Calculated properties

hexagonal titanium diboride by GGA-PBEsol -> mean atomic volume 8.4 Å^3/atom; vs lab value: volume = 8.55 Å³/atom (diffraction)